[DD-r²SCANH with spin-orbit coupling] tetragonal LuOI [#129]: calculated E_gap = 5.02 eV
[HSE06 hybrid DFT] monoclinic MgAl2H8 [#3]: calculated E_gap = 4.26 eV
[r²SCAN+rVV10] shandite-type Ni3Sn2S2 [R-3m]: calculated E_gap = 0.00 eV; vs expt.: band gap 0 eV (metallic, no gap)
[HSE06 hybrid DFT] monoclinic Ag2AsS2 [#12]: calculated E_gap = 1.94 eV
[HSE06 hybrid DFT] rhombohedral ordered HgTe0.5Se0.5 [#160]: calculated E_gap = 0.00 eV
[r²SCAN+U] NaV2F6 [Pc]: calculated E_gap = 0.09 eV
[HSE06 hybrid DFT] tetragonal CsCuCdTe2 [#119]: calculated E_gap = 2.05 eV
[r2SCAN meta-GGA] orthorhombic Pb2MgWO6 [#58]: calculated E_gap = 2.75 eV
[DD-r²SCANH with spin-orbit coupling] tetragonal ZnInAlTe4 [#82]: calculated E_gap = 1.82 eV
[r2SCAN meta-GGA] 2H-LiNbSe2 [P63/mmc]: calculated E_gap = 0.74 eV
[r²SCAN+rVV10] Dy3TiBi5 [Pbcm] (remark: 4f levels left out): calculated E_gap = 0.00 eV
[HSE06 hybrid DFT] monoclinic CsHgSbTe3 [#9]: calculated E_gap = 0.76 eV
[r²SCAN+U] RbCoO2 [Pbca]: calculated E_gap = 1.79 eV
[r²SCAN+rVV10] NaAuS [Fddd]: calculated E_gap = 2.15 eV
[DFT (PBE)] rock-salt ScN [Fm-3m]: calculated E_gap = 0.00 eV; vs expt.: band gap 1.2 eV (rock salt, ARPES)
[r2SCAN meta-GGA] orthorhombic FeAsS [#43]: calculated E_gap = 0.55 eV; vs expt.: FeAsS (P21/c): band gap 0.78 eV